| crystal | symmetry | case | experimental value | functional | computed smallest direct gap [eV] |
|---|---|---|---|---|---|
| Cs$_{2}$LuAgI$_{6}$ | Fm$\bar{3}$m | shear strain of +1.5% between the [110] and [001] directions | - | DFT-PBE | 2.262 |
| cubic barium zirconate | - | (110) biaxial strain, ε = -1% | unstrained BaZrO3 (cubic perovskite, Pm-3m): smallest direct gap 4.86 eV (UV-visible transmittance) | AM05 | 3.286 |